Computed values

Task: estimate the LDA result for a sheet of MoSSe (P-3m1) (2 layers).
Answer: electron affinity 4.0 eV

Q: What does r2SCAN give for a two-dimensional structure of O2PbSn (P2_1/m, No. 11) (1-layer-thick film)?
A: The electron affinity is 1.9 eV.

Q: What does PBE give for a two-dimensional structure of 2H-tungsten disulphide (P6_3/mmc, No. 194) (2 monolayers)?
A: The electron affinity is 3.9 eV.
Measurements on WS2 (R3m) find an electron affinity of 3.62 eV (film, 1 layer, inverse photoemission with UPS).

Q: What does PBE+D3 give for a two-dimensional structure of rhombohedral bismuth triselenide (2 monolayers)?
A: The electron affinity is 5.1 eV.